Simulation summary

TiNiP in Pnma was studied in GGA-PBEsol, where its density equals 6.29 g/cm³ and its states at Fermi level equals 0.68 per eV per atom.

MgFeNi2B2 in #171 (treated as non-magnetic) was studied in r²SCAN, where its density equals 6.17 g/cm³, its cohesive energy equals 4.89 eV/atom and its states at Fermi level equals 0.771 per eV per atom.

Within HSE, Rb2O2 (rubidium peroxide) in #189 is found to have a calculated least direct gap of 3.75 eV.

NaLiTe in #62 was studied in DD-r²SCANH with spin-orbit coupling, where its calculated band gap equals 3.95 eV.

As measured, MnF3 (C2/c) has an ordered moment of 4 μB (monoclinic, for Mn, neutron diffraction). Within r²SCAN+U, MnF3 (manganese(III) fluoride) in #15 is found to have a largest atomic moment of 3.30 μB, a magnetisation of 0.92 T and a lead of parallel spins over the best other order of 8 meV per magnetic atom.

Hg2Al4Po3Te5 in #6 was studied in HSE, where its calculated least direct gap equals 1.93 eV.

NaLiS in P4/nmm was studied in HSEsol, where its calculated band gap equals 4.22 eV.

Ba2BeO3 in Cmcm was studied in r²SCAN, where its volume equals 16.0 Å³ per atom.

When PdTe2 (P-3m1) is measured, the density is 8.3 g/cm³ (Cd(OH)2 (C6) type, single crystal, X-ray density). CdI2-type palladium ditelluride was studied in r²SCAN+rVV10, where its density equals 8.18 g/cm³, its energy above competing phases equals -52 meV/atom, its cohesive energy equals 3.50 eV/atom and its states at Fermi level equals 0.47 per eV per atom.

Within r²SCAN+U, Fe2OCl2 in #70 is found to have a formation energy of -1.29 eV per atom.

SrCaCu in Pnma was studied in r²SCAN, where its volume equals 32.3 Å³ per atom.

LiBeBO3 in Cc was studied in HSE, where its calculated band gap equals 8.22 eV.

Within r²SCAN+rVV10, Rb3As2Cl9 in P-3m1 is found to have a density of 3.12 g/cm³, an energy above competing phases of -35 meV/atom and a cohesive energy of 3.01 eV/atom.

Within r²SCAN, U3Pt2AuGa3 in #189 is found to have a volume of 20.3 Å³ per atom.

In experiments on Ba2YInSe5 (Cmc21), the band gap is 2.31 eV (powder, diffuse reflectance). Within HSE, Ba2YInSe5 in #36 is found to have a calculated band gap of 2.08 eV.

Lu3Ta2O9(OH) in Pc was studied in r²SCANh, where its formation energy equals -3.35 eV per atom.